Compound; Space group; System; experiment; Functional; Remark; Result
Cr2SnSi3; C2; -; -; PET-OMat-S (machine-learned potential); -; bulk modulus 159 GPa
Ti3Nb3Ta2C6; Pm; -; -; HSE; -; energy of formation -0.80 eV/atom
Hf3Cu4Si2; P-62m; (10-10) surface, 16.2 Å film; -; GGA-PBEsol; -; work function 3.58 eV
BaNb2O6; C2/m; -; BaNb2O6 (C2221): band gap 3.84 eV (powder, diffuse reflectance); HSE; -; calculated band gap 5.08 eV
AlNb2C MAX phase; P6_3/mmc; tungsten replacing aluminum (W_Al), 1/8 substitution; -; PET-OMat-S (machine-learned potential); -; substitution energy 1.81 eV
Mo3S3Br; R-3; neutral bromine antisite on the molybdenum site (Br_Mo), 28-atom supercell, referenced to the pure elements; -; GGA-PBEsol; -; defect formation energy 4.42 eV
Cu2ZnI4; I-42m; (101) surface, 21.3 Å film; -; PET-MAD-S 1.6 (machine-learned potential); -; surface energy 0.13 J/m2
ordered Ta0.1Nb0.9(110) slab; P4/mmm; 6.9 Å thin film; -; HSE; doubtful: it includes the strain energy of another functional's geometry; surface energy 2.32 J/m2
intermetallic NbRu5NiAl5; I-4m2; neutral aluminum vacancy (V_Al) (site 2 of 3), 24-atom simulation cell; -; HSE; -; density of states within about 0.4 eV of the Fermi level 0.376 states/eV per atom
VMoS3Te; P-6m2; -; -; r²SCAN+D3(BJ); -; "lattice constant a 3.253 Å; lattice constant c 25.27 Å"
intermetallic SrAl12; C2/m; -; -; r²SCAN+SOC; -; density of states within about 0.4 eV of the Fermi level 0.393 states/eV per atom
intermetallic Sr2Au3CuGa4; C222; neutral gold vacancy (V_Au) (4-fold site), 30-atom supercell, referenced to the pure elements; -; r²SCAN; -; defect formation energy 1.18 eV
perovskite FeYO3; -; -; -; TM; doubtful: it includes the strain energy of another functional's geometry; energy of formation -2.56 eV/atom
RbZnInAs2; C2/m; Ga substituting for Zn, 1 in 6; -; LDA; doubtful: it includes the strain energy of another functional's geometry; substitution energy 0.02 eV
intermetallic Nb2V5Mo5; C2/m; neutral vanadium vacancy (Vac_V) (next to 6 Mo, 4 Nb and 4 V), 36-atom simulation cell; -; GGA-PBEsol; -; density of states within about 0.4 eV of the Fermi level 0.982 states/eV per atom
In2Ge (indium germanide); Fm-3m; -; -; r²SCAN; -; volume 26.5 Å³/atom
Sr2GdO4 (strontium gadolinium oxide); Pbam; (010) face, 15.1 Å thin film; -; GGA-PBEsol; -; work function 4.22 eV
rhombohedral ScF3; R-3c; neutral fluorine self-interstitial (F_i), 32-atom simulation cell; -; r²SCAN-L; -; "calculated widest gap near the Fermi level 4.739 eV; calculated gap between filled and empty levels 1.217 eV"
CoNi6Sb (cobalt nickel antimonide); P4/mmm; -; -; GGA-PBEsol; -; volume 11.5 Å³/atom
Cu2InAlS4 (copper indium aluminum sulfide); I-42m; -; -; r²SCAN; -; "lattice constant a 5.416 Å; lattice constant c 10.73 Å"
Rh4CuAl3; R-3m; neutral Cu vacancy, 32-atom cell; -; r²SCAN; -; density of states within about 0.4 eV of the Fermi level 0.373 states/eV per atom
ordered Hf0.5Zr0.5Si2; P-1; -; -; PET-OMAD-S (machine-learned potential); -; energy of formation -0.71 eV/atom
wurtz-stannite Cu2MgSiS4; -; calcium replacing magnesium (Ca_Mg), 1/4 substitution; -; r²SCAN; -; "lattice constant a 7.704 Å; lattice constant b 6.382 Å; lattice constant c 6.170 Å; mean distance from the doped site to its 4 nearest neighbours 2.691 Å; change in volume per atom 1.745 %"
Sn2Pt3Pd5Zr8Ge2Si4; Cm; -; -; r²SCAN; -; calculated band gap 0.76 eV